formula & symmetry & method & result & lab value \\
\hline
sodium thallium lanthanum fluoride Na₂TlLaF₈ & No. 47 & r2SCAN shifted to the HSE06 gap & refractive index n along [100] at λ = 589 nm 1.57; refractive index n_b at 589 nm 1.55; n_c(589 nm) 1.57 & - \\
strontium vanadium fluoride SrVF₅ & No. 15 & r2SCAN+U shifted to the HSE06 gap & n_c(589 nm) 1.43; refractive index n_b at 589 nm 1.46; refractive index along a* (λ = 589 nm) 1.49 & - \\
C5H5O4Cl & P-1 & r2SCAN+rVV10 shifted to the HSE06 gap & refractive index n at 23° from [010] (λ = 589 nm) 1.56; refractive index at 589 nm at 35° to the c axis 1.70; RI at 589 nm (vibration direction 36° from a) 1.85 & - \\
bismuth gallium chromium oxide Bi₂Ga₂Cr₂O₉ & No. 55 & r2SCAN+U shifted to the HSE06 gap & refractive index n along [100] at λ = 589 nm 2.15; refractive index n_b at 589 nm 2.15; n_c(589 nm) 2.14 & - \\
Ag₂MoI₄O₁₄ & No. 15 & r2SCAN shifted to the HSE06 gap & refractive index n_b at 589 nm 2.19; refractive index at 589 nm at 28° to the c axis 2.26; RI at 589 nm (vibration direction 19° from a) 2.30 & - \\
lanthanum yttrium cobalt oxide LaYCo₂O₆ & No. 26 & r2SCAN+U shifted to the HSE06 gap & refractive index n along [100] at λ = 589 nm 2.54; refractive index n_b at 589 nm 2.55; n_c(589 nm) 2.56 & - \\
C₇H₄AsF₇N₄S₃ & No. 2 & r2SCAN+rVV10 shifted to the HSE06 gap & refractive index n at 13° from [010] (λ = 589 nm) 1.57; index of refraction at 589 nm approximately perpendicular to the bc-plane 2.13; refractive index at 589 nm at 10° to the c axis 2.47 & - \\
C₁₂H₁₂O₃S & No. 2 & r2SCAN+rVV10 shifted to the HSE06 gap & RI at 589 nm (vibration direction 6° from a) 1.60; refractive index at 589 nm at 49° to the c axis 1.88; refractive index at 589 nm at 41° to the c axis 1.97 & - \\
CuC₁₀N₂H₆I₄Cl₂ & No. 2 & r2SCAN+rVV10 shifted to the HSE06 gap & refractive index at 589 nm at 44° to the c axis 1.76; refractive index n at 25° from [010] (λ = 589 nm) 1.91; RI at 589 nm (vibration direction 38° from a) 2.23 & - \\
wurtzite carborundum & - & r2SCAN shifted to the HSE06 gap & n_o(589 nm) 2.54; n_c(589 nm) 2.61 & refractive index 2.648 (at 546.1 nm, in the basal plane, minimum deviation), refractive index 2.7966 (2H, at 435.8 nm, along c, prism) \\
AuSbO₄ & No. 9 & r2SCAN shifted to the HSE06 gap & refractive index n_b at 589 nm 2.89; refractive index at 589 nm at 22° to the c axis 3.05; RI at 589 nm (vibration direction 50° from a) 3.53 & - \\
Cs2NaCrO4 & P21 & r2SCAN+U shifted to the HSE06 gap & RI at 589 nm (vibration direction 28° from a) 1.84; refractive index at 589 nm at 31° to the c axis 1.89; refractive index n_b at 589 nm 1.89 & - \\
wurtzite CdS & P63mc & r2SCAN+rVV10 shifted to the HSE06 gap & n_o(589 nm) 2.47; n_c(589 nm) 2.48 & refractive index 2.44 (at 630 nm, in the basal plane), refractive index 2.511 (at 600 nm, along c, 295 K) \\
Na₂NbPN₄ & No. 82 & r2SCAN shifted to the HSE06 gap & n_o(589 nm) 2.27; n_c(589 nm) 2.28 & - \\
Cd3PCl3 & P-3m1 & r2SCAN+rVV10 shifted to the HSE06 gap & n_o(589 nm) 2.19; n_c(589 nm) 2.27 & - \\
thallium gallium iodide TlGaI₄ & No. 14 & r2SCAN+rVV10 shifted to the HSE06 gap & refractive index at 589 nm at 42° to the c axis 2.25; refractive index n_b at 589 nm 2.26; RI at 589 nm (vibration direction 35° from a) 2.28 & - \\
Ti(SO₄)₂ (titanium(IV) sulphate) & No. 12 & r2SCAN+rVV10 shifted to the HSE06 gap & refractive index n_b at 589 nm 1.67; RI at 589 nm (vibration direction 44° from a) 1.91; refractive index at 589 nm at 35° to the c axis 2.02 & - \\
C₁₂H₁₈O₅ & No. 7 & r2SCAN+rVV10 shifted to the HSE06 gap & refractive index n_b at 589 nm 1.58; RI at 589 nm (vibration direction 16° from a) 1.59; refractive index at 589 nm at 23° to the c axis 1.67 & - \\
Al2V2O7 & C2/c & r2SCAN+U shifted to the HSE06 gap & refractive index at 589 nm at 38° to the c axis 1.95; refractive index n_b at 589 nm 2.03; RI at 589 nm (vibration direction 21° from a) 2.86 & - \\
Zr₂(PO₄)₂(SO₄) (zirconium phosphate sulfate) & No. 9 & r2SCAN shifted to the HSE06 gap & RI at 589 nm (vibration direction 53° from a) 1.65; refractive index n_b at 589 nm 1.66; refractive index at 589 nm at 19° to the c axis 1.66 & - \\
strontium copper sulfide SrCu₂S₂ & No. 70 & r2SCAN shifted to the HSE06 gap & refractive index n along [100] at λ = 589 nm 2.93; refractive index n_b at 589 nm 2.84; n_c(589 nm) 3.03 & - \\
cesium lithium lanthanum iodide Cs₂LiLaI₆ & No. 164 & r2SCAN+rVV10 shifted to the HSE06 gap & n_o(589 nm) 2.02; n_c(589 nm) 2.03 & - \\
RbGa3Br8 & C2/m & r2SCAN+rVV10 shifted to the HSE06 gap & refractive index n_b at 589 nm 1.87; RI at 589 nm (vibration direction 36° from a) 1.87; refractive index at 589 nm at 41° to the c axis 1.93 & - \\
TiSb₃(PO₄)₆ & No. 146 & r2SCAN+U shifted to the HSE06 gap & n_o(589 nm) 1.73; n_c(589 nm) 1.79 & - \\